Formula	Symmetry	System	Theory	Result	experiment
Ta2VW6As	P4/nmm	-	r2SCAN meta-GGA	magnetic moment 0.00 μB per atom	-
NaLi₂F₃	P-3m1, #164	-	r2SCAN meta-GGA	formation energy -3.06 eV per atom	-
Sr₂NbMoO₆	I4/m, #87	-	HSE06+D3	largest atomic moment 1.48 μB; magnetisation 0.00 T; lead of parallel spins over the best other order -107 meV per magnetic atom	-
HfN	Pm-3m, #221	-	r2SCAN meta-GGA	largest atomic moment 0.24 μB; magnetisation 0.08 T; size of the spin polarisation at Fermi level 41 %; lead of parallel spins over the best other order 10 meV per magnetic atom	-
BaB₂O₄	P2₁/c, #14	-	r2SCAN meta-GGA	volume 11.2 Å³ per atom	BaB2O4 (R3c): volume = 13.92 Å³/atom (323 K, diffraction)
BaLaMgTaO₆	P2₁/m, #11	-	r2SCAN meta-GGA	magnetic moment 0.00 μB per atom	-
MgVO₂	P-3m1, #164	-	r²SCAN+rVV10	formation energy -2.64 eV per atom	-
K8Li8Cd3S11	I-4m2	compare: mixture	RPBE	volume in RPBE 23.98 Å³ per atom; formation energy in RPBE -1.057 eV per atom	-